DFT results

ZnTiO2Cl2 [Pmm2], sheet, 3 layers by MACE-MPA-0+D3(BJ) (machine-learned potential) → cleavage energy 0.19 J m⁻²
zinc blende boron phosphide [F-43m] by MACE-MPA-0+D3(BJ) (machine-learned potential) → volume per atom 11.3 Å³ per atom [experiment: volume 11.68 Å³/atom (diffraction)]